First-principles data

## tin molybdenum oxide SnMo2O6 (P21/c)
r2SCAN+U+rVV10 results
volume: 11.7 Å³ per atom

## HfMnSn2 (P21)
r2SCAN meta-GGA results
volume: 21.1 Å³ per atom

## MgSb2SiTe6 (R-3)
r2SCAN+rVV10 results
volume: 31.2 Å³ per atom

## tin sulfide Sn3S4 (C2/m)
r2SCAN+rVV10 results
volume: 24.2 Å³ per atom

## indium molybdenum oxide In2MoO5 (P1)
r2SCAN+U results
volume: 12.5 Å³ per atom

## Cr3Mn2 (I4/mmm)
r2SCAN+rVV10 results
volume: 13.7 Å³ per atom

## strontium scandium selenide Sr2Sc2Se5 (Cmc21)
r2SCAN meta-GGA results
volume: 26.9 Å³ per atom

## Zn3Fe2Al4Te12 (I-42m)
r2SCAN meta-GGA results
volume: 30.5 Å³ per atom

## CuMgMnPtSe4 (P-4m2)
r2SCAN+rVV10 results
volume: 22.8 Å³ per atom

## manganese iron vanadium fluoride Mn3FeV2F12 (P-1)
r2SCAN+U results
volume: 12.6 Å³ per atom

## lanthanum beryllium arsenide LaBeAs2 (P4/nmm)
r2SCAN meta-GGA results
volume: 20.3 Å³ per atom

## intermetallic Ni4Pt3 (R-3m)
r2SCAN meta-GGA results
volume: 13.0 Å³ per atom

## intermetallic Co3Pt (P-6m2)
r2SCAN meta-GGA results
volume: 12.2 Å³ per atom

## intermetallic VCu2Zn (P4/nmm)
r2SCAN meta-GGA results
volume: 12.6 Å³ per atom

## CuIn2Si2N5 (Pbcm)
r2SCAN meta-GGA results
volume: 12.8 Å³ per atom

## titanium oxide TiO2 (P42/nnm)
r2SCAN meta-GGA results
volume: 16.6 Å³ per atom
observed: TiO2 (P42/mnm): volume 10.39 Å³/atom (diffraction)